Simulation summary

According to DFT (PBEsol), tetragonal Co2P [I4/mmm] (remark: doubtful) has a N(E) within ~0.4 eV of EF of 0.699 states/eV per atom. At the optB88-vdW level, tetragonal Ta3Mo5 [P4/mmm] shows a N(E) within ~0.2 eV of EF of 0.483 states/eV per atom. At the HLE16 level, tetragonal Pb3MgS4 [P4/mmm] shows an average electron effective mass of 0.25 m_0. At the BEEF-vdW level, tetragonal TiMnAg6 [P4/mmm] (with the lattice vectors of TiMnPd6) shows a N(E) within ~0.2 eV of EF of 0.797 states/eV per atom, a spin polarization P close to the Fermi level of -6.99 % and a max. atomic spin moment ms of 4.034 Bohr magnetons. At the DFT-LDA level, γ′-Ni3Al (ε_[111] = +1.6%, uniaxial) shows a total magnetic moment per atom of 0.12 μB/atom. Experimentally, unstrained Ni3Al (L12, Pm-3m) has a saturation moment per atom of 0.0575 μB. According to PET-MAD-S 1.6 (machine-learned potential), tetragonal TiPd [P4/nmm] (with the lattice vectors of TiAg) has an arithmetic mean of the Voigt and Reuss shear moduli of 30.71 GPa, an E_VRH of 81.37 GPa, a C11 of 146.1 GPa, a C12 of 19.81 GPa, a C13 of 68.80 GPa and a C33 of 90.63 GPa. According to DFT (PBEsol), tetragonal WPt4Cu3 [I4/mmm] (remark: without LO-TO splitting) has a highest-frequency Γ mode without LO–TO splitting of 213 cm^-1. At the r²SCAN+D3(BJ) level, C3H3N7S3 [P-1] shows an atomic volume of 13.5 Å3/atom. At the r2SCAN meta-GGA level, Cu3BiSe4 [I-42m] shows a 589 nm reflectivity of 23.29 %, a RI at 589 nm of 2.618, a k (589 nm) of 0.750, a RI at 193 nm of 2.118 and a k (193 nm) of 2.181. According to r2SCAN meta-GGA, tetragonal TaRhAu [I4mm] ((001) in-plane biaxial strain of -3.6%, no out-of-plane cell relaxation) has a N(E) within ~0.2 eV of EF of 0.532 states/eV per atom, a ⟨vF⟩ of 4.111 10⁵ m/s, a total energy per atom referenced to zero strain of 78.56 meV/atom and a mean in-plane stress (negative in compression) of -23.23 GPa. At the TASK level, rhombohedral RbCl3 [R-3m] shows an average electron effective mass of 2.79 m_0. At the EAM (force field) level, CoPtAl6 [R3m] (remark: doubtful: it relaxed to a cell whose proportions differ from the given one's by over 8%) shows a lowest ω_opt(Γ) (< 0 if imaginary) of 41.70 cm^-1. According to evGW0@PBEsol, Ag2InGaSe4 [I-4] has a calculated minimum direct band gap of 2.532 eV. When AgGa0.5In0.5Se2 (alloy, I-42d) is measured, the band gap is 1.4 eV (optical transmission edge). According to PBEsol+DMFT, cubic MnCo2Ge [Fm-3m] ((001) in-plane biaxial strain of +1.6%, no out-of-plane cell relaxation) has a calculated bandgap energy of 0.00 eV. In experiments on unstrained MnCo2Ge (L21 Heusler, Fm-3m), the band gap is 0 eV (metallic, no gap). According to optB86b-vdW, Hf3FeRh2 [P4/mmm] has a total magnetic moment per atom of 0.05 μB/atom. At the r2SCAN meta-GGA level, zinc-blende MgSe [F-43m] (+2.25% shear strain between [001] and [110]) shows a directional harmonic mean hole mass ⟨1/mh*⟩⁻¹ of 0.571 m_0, a total energy per atom referenced to zero strain of 1.084 meV/atom and a shear component of the stress tensor of 0.588 GPa. According to MACE-MPA-0 (machine-learned potential), orthorhombic Co2Zn2CdSn [Amm2] has an arithmetic mean of the Voigt and Reuss shear moduli of 48.31 GPa, an E_VRH of 123.2 GPa, a ν (Hill average) of 0.275, a polycrystalline longitudinal sound velocity of 4.504 km/s, a transverse elastic wave velocity in the polycrystal of 2.510 km/s and a ΘD (elastic) of 321.6 K. According to PET-MAD-S 1.6 (machine-learned potential), orthorhombic Zn3N2 [Fmmm] (ε_[001] = -3.6%, uniaxial) has an atomic volume of 11.3 Å3/atom. According to DFT (PBEsol), monoclinic Pt2Cu3Au3 [Pm] (Pm ordering, 33% unlike pairs) has a 589 nm reflectivity of 67.55 %, a RI at 589 nm of 1.774, a k (589 nm) of 3.764 and a k (193 nm) of 1.621. At the HSE06 hybrid DFT level, rhombohedral FeIn2SnO6 [R-3] (alternating spin-up and spin-down (10-11) planes) shows a N(E) within ~0.4 eV of EF of 0.134 states/eV per atom and a max. atomic spin moment ms of 3.572 Bohr magnetons. According to PBEsol+DMFT, ScCo2Ga2 [I4/mmm] has a calculated bandgap energy of 0.00 eV. At the LC-ωPBE level, triclinic C48H20Cl4 [P-1] (at p = 2 GPa) shows a calculated minimum direct band gap of 6.631 eV. According to WC, cubic NpSb [Fm-3m] has a calculated bandgap energy of 0.00 eV. At the PET-OMat-S (machine-learned potential) level, trigonal AgAlS2 [P3m1] shows an arithmetic mean of the Voigt and Reuss shear moduli of 11.00 GPa, an E_VRH of 31.48 GPa, a C11 of 90.83 GPa, a C12 of 76.44 GPa, a C13 of 47.09 GPa and a C33 of 168.0 GPa.